DFT results

According to Stillinger-Weber (force field), Cd5ZnS3Se3 (space group P3m1) (-0.5% biaxial strain in the (0001) plane) has a volume per atom of 25.0 Å^3/atom.
According to DFT (LDA), Y2ZrNb (space group #25) (remark: doubtful: it includes the strain energy of another functional's geometry) has an E_f of 0.25 eV/atom.
At the r2SCAN+D3(BJ) level, silver gallium sulfide (AgGaS2) (space group #156) shows a volume per atom of 22.5 Å^3/atom. In the lab, AgGaS2 (I-42d) shows a volume of 21.15 Å³/atom (diffraction).
At the DFT (LDA) level, ZrWN (space group Cm) shows an average DOS within approximately ±0.2 eV of the Fermi level of 0.342 states/eV per atom.
At the PET-MAD-S 1.6 (machine-learned potential) level, Al3PAs2 (space group P3m1) shows a volume per atom of 22.1 Å^3/atom.
According to DFT-PBEsol, HfVO4 (space group #14) has an E_f of -2.98 eV/atom.
At the DFT-PBE level, CoFe (space group #74) shows an average DOS within approximately ±0.2 eV of the Fermi level of 0.619 states/eV per atom, an average v_F of 4.140 10⁵ m/s, a spin polarisation of the electronic states near the Fermi level of -54.09 % and a maximum local spin moment of 2.736 μB. Experiment gives Fe0.5Co0.5 (B2, Pm-3m) an ordered moment of 3 μB (for Fe, ordered alloy, approximate value, polarised neutron diffraction).
According to PBE+D3(BJ), NbSeTe (space group #156) has a crystallographic density D_x of 7.148 g/cm^3, an average nearest-neighbor distance ⟨d_NN⟩ of 2.673 Å, a unit-cell edge length a of 3.502 Å, a unit cell dimension c of 26.20 Å and a mean Nb-site bond distance (CN = 6) of 2.690 Å.
According to HSE06@PBE, calcite-type gallium borate has a computed band gap of 6.04 eV.
According to AM05, Si5C3 (space group #6) (+1% uniaxial deformation along [100]) has an average DOS within approximately ±0.2 eV of the Fermi level of 0.138 states/eV per atom.
According to DFT-PBEsol, Li4AsH (space group #88) has a computed min. direct gap of 1.363 eV.
At the DFT-PBEsol level, Ti9Nb (space group #187) (at 10 gigapascals) shows an average DOS within approximately ±0.2 eV of the Fermi level of 1.167 states/eV per atom.
According to DFT-r2SCAN, a sheet of HfZrS4 (+1.5% biaxial strain in its plane) has a valence band maximum below the vacuum level of 6.86 eV.
At the PET-MAD-S 1.6 (machine-learned potential) level, Nb2Ti2CN3 (space group #65) (remark: without LO-TO splitting) shows a maximum zone-center phonon frequency (no LO-TO splitting) of 726 cm-1.
At the DFT-PBEsol level, NaCa2Nb3O10 (space group #123) (remark: doubtful: it includes the strain energy of another functional's geometry) shows an E_f of -2.81 eV/atom.
According to PBE+D3(BJ), Ga2AlPAs2 (space group #5) ((001) biaxial strain, ε = +1.5%) has a computed band gap of 1.15 eV.
According to DFT-r2SCAN, perovskite potassium zinc fluoride (-2.25% uniaxial deformation along [001]) (remark: doubtful) has a directional harmonic mean hole mass ⟨1/m_h*⟩⁻¹ of 1.117 m_0.
According to Stillinger-Weber (force field), ordered Cd0.2Hg0.8S0.2Se0.8 (space group #44) has a VRH shear modulus G of 22.09 GPa, a Young's modulus (Voigt–Reuss–Hill average) of 58.34 GPa, a ν (Hill average) of 0.321, an isotropic aggregate V_P of 3.308 km s⁻¹, a polycrystalline transverse sound velocity of 1.700 km s⁻¹ and a Debye temperature Θ_D from the average sound velocity of 187.9 K.
According to DFT-PBE, Ta2CN (space group #187) (+1.2% uniaxial deformation along [0001]) has an average DOS within approximately ±0.2 eV of the Fermi level of 0.535 states/eV per atom, an average v_F of 3.800 10⁵ m/s, an energy relative to the unstrained structure of 3.705 meV atom⁻¹ and a uniaxial normal stress (compression negative) of 8.747 GPa.
At the DFT (LDA) level, InB3N2As2 (space group #44) shows a volume per atom of 14.8 Å^3/atom.
According to DFT-HSE06, B1 lithium chloride ((001) biaxial strain, ε = -2%) has a computed band gap of 8.09 eV. Measurements on unstrained LiCl (Fm-3m) find an optical gap of 8.6 eV (lowest absorption peak).
According to DFT-PBE, ordered ZnSnP1.5As0.5 (space group #5) has an E_f of -0.20 eV/atom.
According to LAK, TaRuN2 (space group #174) (remark: doubtful: it includes the strain energy of another functional's geometry) has an E_f of -0.41 eV/atom.
According to PBE+D2, cobalt chloride (CoCl2) (space group #12) (cell parameters taken from FeCl2) has a magnetic moment per atom of 0.00 Bohr magnetons per atom.